DFT results

Crystal	Space group	System	Method	Computed minimum direct energy gap [eV]	measured
demicheleite-(Br) (BiSBr)	Pnma	-2% biaxial strain in the (010) plane	PBE+D3(BJ)	1.912	BiSBr (Pnma): smallest direct gap 1.97 eV (nanostructure, diffuse reflectance)
K4ZnP2	C2221	-	RPBE	1.365	-
BaZrO3	I4/mcm, no. 140	-	GLLB-SC	6.108	BaZrO3 (cubic perovskite, Pm-3m): smallest direct gap 4.86 eV (UV-visible transmittance)
ordered MgGe0.5Si0.5N2	P2_1, no. 4	-	PBE0@PBE	5.654	-
SnZnO2	P4/nmm	-	PBE0@PBE	2.735	-
BiSbSe3	-	sheet	PBE0@PBE	2.025	-
LaNbO4	P-4m2, no. 115	lattice parameters set to YNbO4 values	HSEsol	2.546	unstrained LaNbO4 (monoclinic fergusonite, C2/c): band gap 4.35 eV (powder, UV-vis diffuse reflectance)
cubic antiperovskite Na3OI	-	(001)-plane biaxial strain: +1.2%	PBE	1.913	-
ordered SnS1.5Se0.5	P3m1, no. 156	pressurized to 1 GPa	rev-vdW-DF2	0.912	-
ordered In0.5Al0.5As0.5Sb0.5	Pmm2, no. 25	-	GW (G0W0@PBE)	0.616	-
AlSc6InN8	C2/m	-	WC	0.528	-
4H-SiC	-	+2.4% axial strain in the [1-100] direction	r2SCAN	3.672	unstrained SiC (3C, F-43m): smallest direct gap 5.8 eV (X5v-X1c critical point transition, assigned with band calculation, reflectivity)
CuAu-ordered Ga0.5Al0.5N	-	pressurized to 12 GPa	PBE+D3(BJ)	3.354	-
AlN	P-6m2, no. 187	-	HSE06@PBE	2.816	AlN (F-43m): smallest direct gap 5.93 eV (film, spectroscopic ellipsometry)
ordered Ge1.5Si1.5N4	Pm, no. 6	pressurized to 4 GPa	PBE0	5.838	-
ordered InGa0.5Al0.5S3	Cm, no. 8	-	HSE06@PBE	2.284	-